BiS₇Ta₂ (P1̄, No. 2) | r2SCAN+rVV10 | atomic volume: 20 Å³ per atom
CPd (P3̄, No. 147) | r2SCAN+rVV10 (remark: the magnetic order is undecided) | maximum atomic magnetic moment μ_max: 0.48 μB | spontaneous magnetization: 0.21 T | magnitude of the spin polarization at the Fermi level: 79 % | energy of the lowest non-ferromagnetic order relative to the ferromagnetic state: 0.0 meV per magnetic atom
CuO (Cccm, No. 66) | HSEsol | formation enthalpy: -0.7 eV per atom; vs expt.: CuO (C2/c): formation enthalpy -157 kJ/mol, or -0.814 eV/atom (298 K)
CaHf₂MnSe₆ (C2/m, No. 12) | r2SCAN (remark: the magnetic order is undecided) | maximum atomic magnetic moment μ_max: 4.42 μB | spontaneous magnetization: 0.07 T | energy of the lowest non-ferromagnetic order relative to the ferromagnetic state: -7 meV per magnetic atom
S₂Sc₂Se (Fddd, No. 70) | HSE06 | computed bandgap: 1.5 eV
O₃TaTi (P1, No. 1) | r2SCAN+U | computed bandgap: 0.0 eV
Al2HfN3 (P-3m1) | r2SCAN | computed bandgap: 0.0 eV
BaMnSbSe4 (P21/c) | r2SCAN | maximum atomic magnetic moment μ_max: 4.23 μB | spontaneous magnetization: 0.00 T | magnitude of the spin polarization at the Fermi level: 0.00 % | energy of the lowest non-ferromagnetic order relative to the ferromagnetic state: -55 meV per magnetic atom
Ga₂IrO₅ (P2/m, No. 10) | r2SCAN | volumetric mass density: 7.87 g/cm^3 | energy above the convex hull of competing phases: 55 meV atom⁻¹ | atomisation energy per atom: 4.98 eV per atom | Fermi-level density of states: 0.10 per eV per atom
Ag₂MgSe₄Sn (I4̄2m, No. 121) | r2SCAN+rVV10 | rigidity modulus: 12 GPa | Young's modulus: 33 GPa
nitronium nitrate (N₂O₅) | r2SCAN+rVV10 | atomic volume: 11 Å³ per atom; vs expt.: volume 11.89 Å³/atom (diffraction)
half-Heusler CoSbV | r2SCAN | volumetric mass density: 7.84 g/cm^3 | energy above the convex hull of competing phases: 53 meV atom⁻¹ | atomisation energy per atom: 4.16 eV per atom | Fermi-level density of states: 0.96 per eV per atom
GaLaO₆W (P3̄1c, No. 163) | r2SCAN | formation enthalpy: -2.7 eV per atom
AgFeMnO₄ (P2/c, No. 13) | r2SCAN+U | energy above the convex hull of competing phases: 49 meV atom⁻¹
wurtzite BrLi (P6₃mc, No. 186) | r2SCAN+rVV10 | incompressibility: 22 GPa; vs expt.: BrLi (rocksalt, Fm-3m): bulk modulus 23.56 GPa (298 K, isothermal, from compiled elastic constants)
Cu₄MoO₅ (P4/nmm, No. 129) | r2SCAN | net magnetic moment μ: 0.0 μ_B/atom